Simulation summary

According to EAM (force field), Pd2Pt3 [#12] has a G_H of 65.26 GPa, a Hill Young's modulus E_H of 181.7 GPa, a Poisson's ratio (Hill) of 0.392, an aggregate compressional wave velocity V_P of 4.523 km/s, a transverse wave speed c_T in a polycrystalline solid of 1.909 km/s and a Debye temperature Θ_D from the average sound velocity of 261.7 K. According to DFT (PBE), a (10-10) slab of CrSb (thickness: approx. 10 Å) has an E_vac − E_F of 4.8 eV. According to DFT (PBEsol), SnHfTeSSe2 [#1] (remark: doubtful: it includes the strain energy of another functional's geometry) has an energy relative to the composition-weighted average of HfSnS2Se2 and HfSnTe2Se2 in their C2 forms of 0.080 meV per atom. At the DFT (PBEsol) level, NiCoHfSi2(100) surface [#119] (thickness t = 7.5 Å) shows an E_vac − E_F of 4.5 eV. According to DFT (PBEsol), V_Mn (q = 0) in MnLiAs [#129] (calculated in a cell of 24 atoms) has a density of states N(E) averaged over approximately E_F ± 0.4 eV of 0.292 states/eV per atom, a spin polarization P close to the Fermi level of 31.29 %, a net μ_spin per cell of 3.085 μB and a largest atomic spin magnetic moment of 3.349 μB. At the HSE06@PBE level, a two-dimensional crystal of alpha-GeSe [#62] (1L nanosheet) shows a calculated band gap E_g of 1.6 eV. In experiments on GeSe (Pnma), the band gap is 1.26 eV (nanostructure, 4 layers, diffuse reflectance). At the DFT (PBE) level, AgZr2 [#139] (remark: doubtful: the k-mesh, or the interpolation on it, may be too coarse) shows a density of states N(E) averaged over approximately E_F ± 0.4 eV of 0.711 states/eV per atom. At the DFT (PBEsol) level, K2O6BrCl [R3m] shows a G_H of 11.00 GPa, a Hill Young's modulus E_H of 27.06 GPa, an elastic stiffness c11 of 39.90 GPa, an elastic stiffness c12 of 12.80 GPa, an elastic stiffness c13 of 11.02 GPa and an elastic stiffness c33 of 16.34 GPa. At the HSE06@PBE level, SnGeO4 [P-421m] shows a calculated band gap E_g of 2.8 eV. At the PBE+D3(BJ) level, a two-dimensional crystal of CdCaI4 [#10] (1L nanosheet) shows a cleavage energy E_cl of 0.2 J/m². At the DFT (PBE) level, GaInPSb(11-20) surface [#160] (thickness t = 6.4 Å) shows a nearest-neighbor distance averaged over all atoms of 2.537 Å, a vertical distance between the film's topmost and bottommost nuclei of 5.244 Å and a shortest interatomic distance of 2.403 Å. According to PBE+D3(BJ), a sheet of NbWS4 [Pm] (4 layers) has an E_vac − E_F of 6.0 eV. At the DFT (r2SCAN) level, the (001) surface of tetragonal scheelite BiVO4 [I41/a] (8.7 Å film) shows an ionization potential of 7.5 eV. According to HSE06@PBE, a two-dimensional crystal of ε-GaSe (1L nanosheet) has a calculated band gap E_g of 2.8 eV. Experimentally, GaSe (monolayer, P-6m2) has a band gap of 3.5 eV (monolayer, film, scanning tunnelling spectroscopy). At the DFT (r2SCAN) level, ZrHfN2(100) surface [#59] (thickness t = 4.7 Å) shows a density of states N(E) averaged over approximately E_F ± 0.2 eV of 0.568 states/eV per atom. According to MACE-MPA-0 (machine-learned potential), Al_Mg in HfMgSi2O7 [#5] (site fraction 1/4) has a ΔE_sub of 0.7 eV. According to DFT (PBE), NiRuSi4(101) surface [#123] (thickness t = 9.6 Å) has a density of states N(E) averaged over approximately E_F ± 0.2 eV of 0.540 states/eV per atom. At the PBE+D3(BJ) level, Si_P in wurtzite BP (site fraction 1/18) (remark: doubtful: it includes the strain energy of another functional's geometry) shows a ΔE_sub of 1.6 eV. At the DFT-LDA level, Zn_Al (site 1 of 2) in Al2ScYN4 [#10] (site fraction 1/8) shows a cell parameter a of 5.271 Å, a unit cell dimension b of 3.112 Å, a lattice constant c of 5.395 Å, an avg. dopant–NN distance (6 neighbors) of 2.225 Å and a change in average atomic volume of 0.847 %. At the DFT (PBEsol) level, V_O (q = 0) in Cu2O [#166] (calculated in a cell of 24 atoms) shows a mean radial displacement of the defect's first coordination shell (positive outward) of -0.263 Å and a greatest distance moved by any host atom of 0.403 Å. According to DFT (PBEsol), V_Se (q = 0) in ZnCd2S2Se [#119] (30-atom supercell, elemental reference states) has an energy of formation of 2.4 eV. At the DFT (PBE) level, delafossite CoPtO2(11-20) surface (thickness t = 4.3 Å) shows a calculated band gap E_g of 0.0 eV. When bulk CoPtO2 (delafossite 3R, R-3m) is measured, the band gap is 0 eV (metallic, no gap). At the DFT (PBEsol) level, the (11-20) surface of Ga3PAsSb [P3m1] (4.1 Å film) shows a surface energy per unit area of 0.5 J/m². According to SCAN, the (11-20) surface of In3Ga2As3Sb2 [R3m] (6.6 Å film) (remark: doubtful: it includes the strain energy of another functional's geometry) has a surface energy per unit area of 0.5 J/m².